{"formula": "Nb2WMoSe8", "sg": "Pmm2", "xc": "rev-vdW-DF2", "lattice parameter a [Å]": 3.379, "lattice constant b [Å]": 12.85, "lattice parameter c [Å]": 5.850, "crystal density [g/cm3]": 7.173, "average nearest-neighbor distance ⟨dNN⟩ [Å]": 2.559}
{"formula": "La2FeAlO6", "sg": "P4/mmm", "xc": "r2SCAN", "lattice parameter a [Å]": 5.442, "lattice parameter c [Å]": 3.862, "crystal density [g/cm3]": 6.629, "average nearest-neighbor distance ⟨dNN⟩ [Å]": 2.057}
{"formula": "GaAlN2", "sg": "Pmn21", "xc": "PBEsol", "lattice parameter a [Å]": 3.146, "lattice constant b [Å]": 5.447, "lattice parameter c [Å]": 5.093, "crystal density [g/cm3]": 4.745, "average nearest-neighbor distance ⟨dNN⟩ [Å]": 1.902}
{"formula": "Ag2CuSn", "sg": "P3m1", "case": "P = 5 GPa", "xc": "r2SCAN", "lattice parameter a [Å]": 3.021, "lattice parameter c [Å]": 8.716, "crystal density [g/cm3]": 9.593, "average nearest-neighbor distance ⟨dNN⟩ [Å]": 2.704}
{"formula": "Ba2TaIrO6", "sg": "P4/mmm", "xc": "r2SCAN", "lattice parameter a [Å]": 4.109, "lattice parameter c [Å]": 8.031, "crystal density [g/cm3]": 9.110, "average nearest-neighbor distance ⟨dNN⟩ [Å]": 2.162, "shortest Ta nearest-neighbour distance [Å]": 1.947, "longest Ta bond length in the first coordination shell [Å]": 2.054}
{"formula": "Mg2CoZn2O5", "sg": "R-3m", "xc": "PBE+U", "lattice parameter a [Å]": 3.037, "lattice parameter c [Å]": 37.13}
{"formula": "CaCo2O4", "sg": "Pnma", "case": "-1% uniaxial strain along [100]", "xc": "r2SCAN", "lattice parameter a [Å]": 8.692, "lattice constant b [Å]": 2.909, "lattice parameter c [Å]": 10.30, "crystal density [g/cm3]": 5.662, "average nearest-neighbor distance ⟨dNN⟩ [Å]": 1.970, "shortest Ca nearest-neighbour distance [Å]": 2.320, "observed": "CaCo2O4 (Pnma): a = 8.789, b = 2.901, c = 10.282 Å (powder X-ray diffraction, on the paper's own axes)"}
{"formula": "NbTi3Si2Ge2", "sg": "Pmm2", "xc": "r2SCAN", "lattice parameter a [Å]": 2.938, "lattice constant b [Å]": 8.431, "lattice parameter c [Å]": 5.080, "crystal density [g/cm3]": 5.780, "average nearest-neighbor distance ⟨dNN⟩ [Å]": 2.688, "shortest Si nearest-neighbour distance [Å]": 2.672}